First-principles data

We ran r²SCAN+D3(BJ) on O (C2/m) (at 1.5 GPa) and found that its lattice parameter a is 8.039 Å, its lattice parameter b is 5.790 Å, its cell length c is 3.999 Å, its mass per unit volume is 2.515 g/cm³, its average nearest-neighbor distance ⟨d<sub>NN</sub>⟩ is 1.221 Å and its minimum first-shell distance around O is 1.220 Å. Experiment gives O2 (solid, Pm-3n) at ambient pressure a density of 1.359 g/cm³ (solid at melting point).
We ran r2SCAN on Pb<sub>4</sub>CdSeTe<sub>4</sub> (Imm2, No. 44) and found that its electron band mass is 0.24 m0.
We ran PET-OMat-S (machine-learned potential) on TaZr<sub>3</sub>Si<sub>2</sub> (P-3m1, No. 164) and found that its bulk modulus K is 133 GPa.
We ran PBEsol on AlGa<sub>6</sub>AsSb<sub>6</sub> (Imm2, No. 44) and found that its ΔE<sub>f</sub> is -0.15 eV/atom.
We ran PBEsol on Pd<sub>2</sub>VZrSi<sub>4</sub> (Pmmm, No. 47) and found that its ΔE<sub>f</sub> is -0.56 eV/atom.
We ran r2SCAN on MnCoZn2 (I4/mmm) (at 9 GPa) and found that its magnetic moment is 1.22 μ_B/atom.
When PtBiS (P213) is calculated with PBEsol, the softest optical mode frequency at q = 0 (negative if unstable) is 52.39 cm-1.
We ran PBEsol on AgNiO<sub>2</sub> (silver nickelate) (C2/c, No. 15) and found that its DOS near E<sub>F</sub> (about ±0.2 eV) is 0.409 states/eV per atom, its degree of spin polarisation around E<sub>F</sub> is 39.08 % and its largest local spin magnetic moment μ<sub>spin</sub> is 0.600 μ_B. When AgNiO2 (2H hexagonal, charge-ordered sqrt3 x sqrt3 cell, P6322) is measured, the ordered moment is 1.522 μB (for Ni, 4 K, neutron powder diffraction).
We ran r²SCAN+D3(BJ) on C10H8Cl2AgI2N2 (P-1) (-3.6% biaxial strain in the (001) plane, other dimensions held) and found that its average nearest-neighbor distance ⟨d<sub>NN</sub>⟩ is 1.363 Å, its minimum first-shell distance around Cl is 2.486 Å and its distance from Cl to its farthest first-shell neighbor is 2.618 Å.
When UCo2Ni2In (Imm2) is calculated with r2SCAN (remark: doubtful: it includes the strain energy of another functional's geometry), the ΔE<sub>f</sub> is -0.07 eV/atom.
We ran PBEsol+DMFT on CsCl-type cobalt monosilicide (-4.5% biaxial strain parallel to (001)) and found that its largest screened d-shell local moment in the paramagnetic phase is 0.228 μ_B, its maximum instantaneous local moment of a d shell is 1.310 μ_B and its quasiparticle mass renormalization is 1.442.
We ran MACE-MPA-0 (machine-learned potential) on Sn<sub>2</sub>NiCu<sub>3</sub>Au<sub>2</sub> (Amm2, No. 38) (remark: without LO-TO splitting) and found that its highest-frequency Γ mode without LO–TO splitting is 177 cm-1.
When WMo8 (I4/mmm) is calculated with PBEsol, the volume per atom is 15.4 Å³ per atom.
When Al<sub>3</sub>Ir<sub>8</sub>CoTi<sub>4</sub> (P4/mmm, No. 123) (at 8 GPa) is calculated with MACE-MPA-0 (machine-learned potential), the volume per atom is 13.9 Å³ per atom.
We ran r2SCAN on Pb<sub>3</sub>Sn<sub>3</sub>Se<sub>5</sub>Te (P4mm, No. 99) and found that its volume per atom is 29.8 Å³ per atom.
When LaNbO<sub>4</sub> (lanthanum niobate) (I4<sub>1</sub>/amd, No. 141) is calculated with SCAN, the electron band mass is 1.08 m0.